## Zr2Rh [I4/mcm], -2.25% biaxial strain in the (001) plane
LDA results
density of states within about 0.2 eV of the Fermi level: 1.225 states/eV per atom

## TaNb4N5 [Cm], -3% uniaxial strain along [001], other dimensions held
PBE results
density of states within about 0.2 eV of the Fermi level: 0.112 states/eV per atom

## zinc-blende SiGe [F-43m]
LDA results
volume: 21.1 Å³ per atom

## InGaAsSb [R3m]
r²SCAN results
remark: doubtful: it includes the strain energy of another functional's geometry
energy of formation: -0.32 eV per atom

## WS3 (tungsten sulfide) [#130]
PBE+D3(BJ) results
volume: 23.4 Å³ per atom

## Ga3Al2InN6 (gallium aluminum indium nitride) [#157]
PET-OMat-S (machine-learned potential) results
bulk modulus: 166 GPa

## Fe2CoNi intermetallic [#119], -1.2% strain applied along the [110] axis
PET-OMat-S (machine-learned potential) results
energy relative to the unstrained cell: 1.217 meV/atom
uniaxial stress, positive in tension: -2.877 GPa

## CdMg4O5 [I-4m2], +1.6% biaxial strain in the (001) plane
PBEsol results
mean electron mass: 0.33 electron masses

## CuSnSi2O6 [#15]
SevenNet-0 (machine-learned potential) results
remark: without LO-TO splitting
top optical phonon: 1022 cm⁻¹

## Mo4Te7S [#8], +1.5% equibiaxial strain in (001)
LDA results
theoretical smallest direct gap: 0.781 eV

## BiTeF [P63mc]
rVV10 results
volume: 27.8 Å³ per atom

## tetragonal SrTiO3 [I4/mcm]
MACE-MPA-0 (machine-learned potential) results
volume: 12.2 Å³ per atom
measured: volume 11.84 Å³/atom (diffraction)

## Ga3AsSb2 [I-4m2], +1.2% uniaxial strain along [001]
r²SCAN results
energy relative to the unstrained cell: 0.804 meV/atom
uniaxial stress, positive in tension: 0.838 GPa

## HfZr3 intermetallic [#194], +1.6% equibiaxial strain in (0001)
PBEsol results
density of states within about 0.2 eV of the Fermi level: 0.919 states/eV per atom
mean in-plane stress, positive in tension: 2.682 GPa

## FeVP2S6 [#5]
r2SCANh results
net moment: 0.10 μB per atom

## PtSe2 (platinum selenide), free-standing 2D crystal, biaxial strain ε∥ = +2%
PBE results
lowest optical phonon at the zone centre (negative if imaginary): 167.4 cm⁻¹

## ScGaN2 (scandium gallium nitride) [#115], +4.5% strain applied along the [100] axis
LDA results
hole mass (harmonic mean over directions): 1.329 m_e
energy relative to the unstrained cell: 13.29 meV/atom
uniaxial stress, positive in tension: 7.179 GPa

## perovskite RbMnF3 [Pm-3m], +0.8% biaxial strain in the (001) plane
PBE results
volume: 16.0 Å³ per atom

## Ga4Sb3Bi [#215], +2.4% equibiaxial strain in (001)
PBE results
volume: 31.6 Å³ per atom

## scheelite-type RuKO4
PET-OMat-S (machine-learned potential) results
volume: 18.1 Å³ per atom
measured: volume 17.03 Å³/atom (diffraction)

## HfMoO5 (hafnium molybdenum oxide) [#6], -1.5% equibiaxial strain in (001)
PBE results
remark: doubtful: the k-points may have missed a band edge, or a crossing of bands
mean electron mass: 0.67 electron masses

## Rb2NaVO4 (rubidium sodium vanadium oxide) [#11]
PBE+U results
energy of formation: -2.31 eV per atom

## TlGaTi2S6 [Pmm2], -1.5% uniaxial strain along [100]
PBEsol results
energy relative to the unstrained cell: 0.809 meV/atom
uniaxial stress, positive in tension: -1.065 GPa

## SnSi2O6 [#5]
PBEsol+D3(BJ) results
hole mass (harmonic mean over directions): 2.829 m_e